| Formula | Symmetry | Case | Functional | Remark | Top optical phonon [cm-1] | lab value |
|---|---|---|---|---|---|---|
| trigonal VTiSiC3 | P3m1 | +2.4% shear strain between [11-20] and [1-100] | GGA-PBEsol | without LO-TO splitting | 781 | - |
| triclinic Nb2O2IBr3 | P1 | - | HSE06+D3(BJ) | without LO-TO splitting | 535 | - |
| RbCo2P2 | I4/mmm | on the lattice of CsCo2P2 | r²SCAN | without LO-TO splitting | 382 | - |
| AuZn2Al | I-4m2 | - | HSE | without LO-TO splitting | 218 | - |
| T′-La2CuO4 | I4/mmm | -1.5% biaxial strain in the (100) plane | r²SCAN | without LO-TO splitting | 500 | unstrained La2CuO4 (Cmce): highest zone-centre phonon = 684 cm⁻¹ (10 K, infrared reflectance with Kramers-Kronig analysis) |
| tetragonal TiNbO4 | I-4m2 | +1% uniaxial strain along [001] | SevenNet-0 (machine-learned potential) | without LO-TO splitting | 469 | - |
| rhombohedral Ga2PbBr6 | R3 | - | LDA | without LO-TO splitting | 316 | - |
| R-Nb2O5 | C2/m | -3% uniaxial strain along [001] | BLYP | without LO-TO splitting | 784 | unstrained Nb2O5 (N, C2/m): highest zone-centre phonon = 995 cm⁻¹ (298 K) |
| rhombohedral ordered InP0.5Sb0.5 | R3m | - | GGA-PBEsol | without LO-TO splitting | 293 | - |
| L21 YCu2In | - | - | PET-OMAD-S (machine-learned potential) | without LO-TO splitting | 191 | - |
| HfCrAg | P4/nmm | - | MACE-MPA-0 (machine-learned potential) | without LO-TO splitting | 233 | - |
| rhombohedral ordered Cd0.25Zn0.75Te | R3m | +1.5% uniaxial strain along [11-20] | GGA-PBEsol | without LO-TO splitting | 192 | - |
| V2GaN | R-3m | - | GGA-PBEsol | without LO-TO splitting | 667 | - |
| CsCdBiBr6 | P312 | - | SevenNet-0 (machine-learned potential) | without LO-TO splitting | 142 | - |
| Cs2SrZnBi2 | P-4m2 | - | SevenNet-l3i5 (machine-learned potential) | without LO-TO splitting | 133 | - |
| orthorhombic SrCaHf2O6 | Imm2 | - | GGA-PBEsol | without LO-TO splitting | 802 | - |